Within GGA-PBEsol, trigonal Au₂In₂Sb in P3̄m1 is found to have a bulk modulus of 74 GPa.

monoclinic Ba₂LaTaO₆ in C2/m was studied in HSE06 hybrid DFT, where its theoretical band gap equals 5.09 eV.

AuRh in P-6m2 (on the lattice of IrRh) was studied in GGA-PBEsol, where its lowest zone-center optical phonon frequency (negative if imaginary) equals 94.33 cm⁻¹.

Within HSE06 hybrid DFT, monoclinic Na₂In₂OSe₃ in C2 (using the Na₂Ga₂OSe₃ cell parameters) (remark: without LO-TO splitting) is found to have a highest phonon wavenumber at q = 0 (without LO–TO splitting) of 573 cm⁻¹.

Within rev-vdW-DF2, tetragonal Pt₆AlGe in I4̄2m (remark: doubtful: it includes the strain energy of another functional's geometry) is found to have an E_form of -0.46 eV per atom.

CaScCu2Al2 in P-3m1 was studied in r2SCAN meta-GGA, where its phonon-limited in-plane resistivity ρab at room temperature equals 16.83 μΩ-cm, its phonon-limited resistivity along the c axis at room temperature equals 24.76 μΩ-cm, its dimensionless electron–phonon coupling λel-ph equals 0.294 and its mean free path of electrons at room temperature equals 9.171 nm.

Within HSE06 hybrid DFT, monoclinic Zr₂RuGe in P2₁/m (using the Zr₂CoGe cell parameters) is found to have a theoretical band gap of 0.00 eV.

rhombohedral Sn₅Ge₂Si₃ in R3m (pressurized to 2 GPa) was studied in r2SCAN meta-GGA, where its lowest zone-center optical phonon frequency (negative if imaginary) equals 29.81 cm⁻¹.

orthorhombic SrLaPt₂Ge₆ in Amm2 was studied in PET-OMat-S (machine-learned potential), where its lowest zone-center optical phonon frequency (negative if imaginary) equals 69.19 cm⁻¹.

cubic Sc₂GeSe₄ in Fd3̄m was studied in PET-MAD-S 1.6 (machine-learned potential), where its lowest zone-center optical phonon frequency (negative if imaginary) equals 75.64 cm⁻¹, its average lattice thermal conductivity at room temperature equals 2.040 W m-1 K-1 and its Tr(κL)/3 at room temperature with zero isotopic mass variance equals 2.063 W m-1 K-1.

Within r2SCAN meta-GGA, tetragonal CaSn₂Bi in P4/mmm is found to have a mean atomic volume of 28.2 Å^3/atom.

trigonal BeZn₂Te₃ in P3m1 (pressurized to 0.5 GPa) was studied in HSE06 hybrid DFT, where its theoretical direct band gap equals 2.727 eV.

Within GGA-PBEsol, cubic MgCdCu₂ in Fm3̄m is found to have a D(E) averaged from about 0.2 eV below to about 0.2 eV above EF of 0.274 states/eV per atom, a ⟨vF⟩ of 12.28 10⁵ m/s, an arithmetic mean of the Voigt and Reuss shear moduli of 34.22 GPa, a Young's modulus (Voigt–Reuss–Hill average) of 91.62 GPa, a direction-averaged ωp of 8.633 eV and an orientation-averaged ρλ product of 8.379 10⁻¹⁶ Ω m².

orthorhombic TiNbSi₄ in F222 was studied in HSE06 hybrid DFT, where its mean atomic volume equals 14.2 Å^3/atom.

Within DFT-LDA, Fr2K2OBrCl in I4mm is found to have an effective mass of electrons of 0.30 m0.

Ca2BiSbO6 in R-3 was studied in r2SCAN meta-GGA, where its mean atomic volume equals 14.1 Å^3/atom.

monoclinic Ni₂Ge₃O₈ in C2/m was studied in PET-OMat-S (machine-learned potential), where its bulk modulus equals 147 GPa.

Within MS2, cubic AuAgCuZn in F4̄3m is found to have a D(E) averaged from about 0.2 eV below to about 0.2 eV above EF of 0.276 states/eV per atom and a ⟨vF⟩ of 12.70 10⁵ m/s.

Within HSE06 hybrid DFT, HfSn2GeO8 in Cmmm is found to have a theoretical band gap of 3.66 eV.

Within r2SCAN meta-GGA, cubic LaAl in Pm3̄m is found to have a D(E) averaged from about 0.2 eV below to about 0.2 eV above EF of 0.297 states/eV per atom, a ⟨vF⟩ of 5.380 10⁵ m/s, an arithmetic mean of the Voigt and Reuss shear moduli of 32.05 GPa, a Young's modulus (Voigt–Reuss–Hill average) of 79.77 GPa, a second-order elastic constant C11 of 72.07 GPa and a second-order elastic constant C12 of 41.96 GPa.

cubic Li₃Sb in Fm3̄m (+3% (001) biaxial strain) was studied in HSE06 hybrid DFT, where its theoretical direct band gap equals 2.854 eV. Experimentally, Li3Sb (Fm-3m) has a smallest direct gap of 3.1 eV (film, optical).

monoclinic AlInSiS in Cc was studied in QSGW, where its theoretical band gap equals 2.10 eV.

monoclinic Ga₃In₂P₄Sb in Cm (using the Ga₃In₂As₄Sb cell parameters) was studied in HSE03, where its theoretical band gap equals 0.56 eV.

rhombohedral SrPdCl₆ in R3̄ was studied in r2SCAN meta-GGA, where its effective mass of electrons equals 2.33 m0.

Within r2SCAN meta-GGA, trigonal InGa₃P₃Sb in P3m1 (pressurized to 1 GPa) is found to have a relative volume change of -1.381 %.

monoclinic In₂AlGaSe₄ in C2 was studied in AM05 (remark: doubtful: it relaxed to a cell whose proportions differ from the given one's by over 8%), where its theoretical band gap equals 1.29 eV.

tetragonal YVSe₄ in I4₁/a was studied in HSE06 hybrid DFT, where its mean atomic volume equals 24.9 Å^3/atom.

rhombohedral BaPdCuGa in R3m (+1.5% (0001) biaxial strain) was studied in r2SCAN meta-GGA, where its strain perpendicular to the (0001) plane equals -0.694 %.

Within HSE06 hybrid DFT, trigonal KNaAsH in P3m1 is found to have a theoretical direct band gap of 1.780 eV and a direction-averaged hole mass mh (harmonic mean) of 0.840 m0.

triclinic NiWO₄ in P1̄ was studied in HSE06 hybrid DFT (remark: not the ground state), where its highest spin moment of any atom equals 1.757 μB. In the lab, NiWO4 (P2/c) shows an ordered moment of 2.25 μB (for Ni, by neutron diffraction, on a single crystal).

rhombohedral LaPdCuZn in R3m (biaxially strained by -3.6% in the (112̄0) plane, cell otherwise fixed) was studied in HSE06 hybrid DFT, where its D(E) averaged from about 0.2 eV below to about 0.2 eV above EF equals 0.443 states/eV per atom, its ⟨vF⟩ equals 6.173 10⁵ m/s, its strain energy per atom equals 29.89 meV per atom and its average in-plane stress (tensile positive) equals -7.050 GPa.

tetragonal HfWSn in I4/mmm was studied in PET-MAD-S 1.6 (machine-learned potential), where its lowest zone-center optical phonon frequency (negative if imaginary) equals -31.90 cm⁻¹.